First-principles data

With HSE06 hybrid DFT, we obtain for GaAl2Sb3 (P3m1) (at 6 GPa) a calculated band gap Eg of 1.52 eV.
With r2SCAN meta-GGA, we obtain for SrAgSeCl (P4/nmm) (in the SrAgTeCl lattice) an average distance from each atom to its closest neighbor of 2.912 Å and an average of the 4 shortest interatomic distances from the Se site of 2.846 Å.
With HSE06 hybrid DFT, we obtain for Ba5Sb2OTe (P4/mmm) (remark: without LO-TO splitting) a highest phonon wavenumber at q = 0 (without LO–TO splitting) of 221 cm⁻¹.
Calculations on Hf2MoIn (P4/mmm) with HSE06 hybrid DFT yield an average DOS within approximately ±0.2 eV of the Fermi level of 0.378 states/eV per atom and a ⟨vF⟩ of 5.307 10⁵ m/s.
Calculations on LuIrCoIn (F-43m) with SevenNet-l3i5 (machine-learned potential) yield a volume per atom of 17.1 Å³/atom.
Calculations on LiCuAl2Se4 (I-42m) with WC yield a me* of 0.18 m₀.
With HSE06 hybrid DFT, we obtain for TiAgAu (I4mm) a heat of formation of -0.22 eV per atom.
Calculations on BeZn2Te3 (Imm2) with HSE06 hybrid DFT yield a lowest zone-centre optic mode frequency (negative when imaginary) of 59.36 cm⁻¹.
Calculations on LaAs2O4I (P4/mmm) with HSE06 hybrid DFT yield a volume per atom of 16.4 Å³/atom.
With RS-DDH, we obtain for K2MgBrClI2 (Immm) a calculated lowest direct bandgap of 5.751 eV.
With GGA-PBEsol, we obtain for Hf3CN2 (I4/mmm) a product of resistivity and electron mean free path in the ab plane of 8.443 10⁻¹⁶ Ω m², an out-of-plane (c-axis) ρλ product of 16.93 10⁻¹⁶ Ω m², a Poisson's ratio (Voigt–Reuss–Hill average) of 0.217, a longitudinal wave velocity of the polycrystalline aggregate of 6.201 km s⁻¹, a speed of sound (shear waves, polycrystal) of 3.728 km s⁻¹ and a Debye temperature derived from elastic moduli of 540.9 K.
Calculations on Ba2CaB2O6 (R-3m) with r2SCAN meta-GGA yield a volume per atom of 13.9 Å³/atom. Experiment gives Ba2CaB2O6 (C2/m) a volume of 13.76 Å³/atom (diffraction).
With GGA-PBEsol, we obtain for MgIrPtZn (F-43m) an average DOS within approximately ±0.2 eV of the Fermi level of 0.280 states/eV per atom, a ⟨vF⟩ of 8.881 10⁵ m/s, a polycrystalline shear modulus in the Voigt-Reuss-Hill approximation of 78.37 GPa, a VRH-averaged elastic modulus E of 205.6 GPa, a c11 of 242.0 GPa and a c12 of 152.3 GPa.
Calculations on trifluorosilane (Cmc21) (1.5 GPa) with optB86b-vdW yield a calculated lowest direct bandgap of 8.338 eV.
Calculations on Si2CN4 (Aea2) (+1.5% shear strain between [001] and [100]) with HSE06 hybrid DFT yield a calculated band gap Eg of 5.77 eV.
Calculations on MoPdGe (P-62m) with MACE-MPA-0 (machine-learned potential) (remark: doubtful: it relaxed to a cell whose proportions differ from the given one's by over 8%; without LO-TO splitting) yield a highest phonon wavenumber at q = 0 (without LO–TO splitting) of 241 cm⁻¹.